First-principles data

formula, symmetry, case, functional, remark, highest zone-center phonon frequency [cm-1], experiment
Ir2InGe, P4/mmm, -, MACE-MPA-0 (machine-learned potential), without LO-TO splitting, 209, -
ScPdCuZn, F-43m, -, MACE-MPA-0 (machine-learned potential), without LO-TO splitting, 206, -
Cu2ZnSiS2Te2, C2, +1.5% (001) biaxial strain, GGA-PBEsol, without LO-TO splitting, 440, -
Ti2Co, I4/mmm, pressure: 2 GPa, PET-OMat-S (machine-learned potential), without LO-TO splitting, 337, -
KBr2, C2/m, +3% biaxial strain in the (100) plane, r²SCAN, without LO-TO splitting, 199, -
spinel Mg2GeO4, -, "ε_[001] = +1.5%, uniaxial", rigid-ion Morse (force field), without LO-TO splitting, 873, "unstrained Mg2GeO4 (Fd-3m): highest zone-centre phonon = 777 cm⁻¹ (powder, Raman)"
ScPdF6, P-1, -, HSE, without LO-TO splitting, 631, -
RbInSe, Cmcm, -, vdW-DF2, without LO-TO splitting, 157, -
BaHBrCl, Pm, at 1 GPa, r²SCAN, without LO-TO splitting, 4382, -
In5AlP4Sb2, P3m1, -, SevenNet-l3i5 (machine-learned potential), without LO-TO splitting, 408, -
CaCd5As4, P-3m1, -, PET-MAD-S 1.6 (machine-learned potential), without LO-TO splitting, 198, -
Hf6PtAl2, P-62m, -3% biaxial strain in the (11-20) plane, SevenNet-0 (machine-learned potential), without LO-TO splitting, 243, -
Cu2VTeS3, Cm, +1.5% (001) biaxial strain, rVV10, without LO-TO splitting, 442, -
ordered Ta0.25Nb0.75VAl, Pmm2, -, r²SCAN, without LO-TO splitting, 519, -
Mg2SnSiN4, I-42m, at 8 GPa, r²SCAN, without LO-TO splitting, 828, -
Mg2ScPd2, C2/m, "ε_[001] = -0.8%, uniaxial", PET-OMAD-S (machine-learned potential), without LO-TO splitting, 279, -